1. ScPtSb (F-43m), on the lattice of ScNiSb: PET-OMat-S (machine-learned potential) (remark: without LO-TO splitting) highest zone-center phonon frequency 282 cm⁻¹
2. magnesium scandium gallium oxide (MgScGaO4) (R3m, rhombohedral): MACE-MPA-0+D3(BJ) (machine-learned potential) (remark: without LO-TO splitting) highest zone-center phonon frequency 634 cm⁻¹
3. manganese sulfide (MnS) (Fm-3m, cubic): CHGNet 0.3.0 (machine-learned potential) (remark: not the ground state; without LO-TO splitting) highest zone-center phonon frequency 186 cm⁻¹ [experiment: MnS (rock salt, Fm-3m): highest zone-centre phonon = 185 cm⁻¹ (infrared reflectance)]
4. gallium yttrium nitride (GaYN2) (P-4m2, tetragonal): PET-OMat-S (machine-learned potential) (remark: without LO-TO splitting) highest zone-center phonon frequency 577 cm⁻¹
5. intermetallic RuPtNi2Al4 (R-3m, rhombohedral): SevenNet-0 (machine-learned potential) (remark: without LO-TO splitting) highest zone-center phonon frequency 296 cm⁻¹
6. sodium indium sulfide (NaInS2) (R-3m, rhombohedral), +3% biaxial strain in the (0001) plane: GGA-PBEsol (remark: without LO-TO splitting) highest zone-center phonon frequency 267 cm⁻¹ [experiment: NaInS2 (rhombohedral layered, R-3m): highest zone-centre phonon = 293 cm⁻¹ (film, 300 K, Raman)]
7. ordered PbS0.25Se0.75 (P-6m2, hexagonal): PET-OMat-S (machine-learned potential) (remark: without LO-TO splitting) highest zone-center phonon frequency 167 cm⁻¹
8. sodium lutetium sulfide (NaLuS2) (R-3m, rhombohedral), +3.6% shear strain between [1-100] and [11-20]: PET-OMat-S (machine-learned potential) (remark: without LO-TO splitting) highest zone-center phonon frequency 279 cm⁻¹
9. 2H-Si0.5Ge0.5, +2.4% uniaxial strain along [11-20]: BLYP (remark: without LO-TO splitting) highest zone-center phonon frequency 378 cm⁻¹ [experiment: Si0.5Ge0.5 (diamond-type random alloy, Fd-3m): highest zone-centre phonon = 490 cm⁻¹ (film, 300 K, Raman scattering)]
10. intermetallic LaAu2 (P6/mmm, hexagonal): CHGNet 0.3.0 (machine-learned potential) (remark: without LO-TO splitting) highest zone-center phonon frequency 82 cm⁻¹
11. fluorite-type CoSi2 (Fm-3m, cubic), at 6 GPa: GGA-PBE (remark: without LO-TO splitting) highest zone-center phonon frequency 355 cm⁻¹
12. ordered SnZr0.5Ti0.5O3 (P4mm, tetragonal): MACE-MPA-0 (machine-learned potential) (remark: doubtful: it relaxed to a cell whose proportions differ from the given one's by over 8%; without LO-TO splitting) highest zone-center phonon frequency 872 cm⁻¹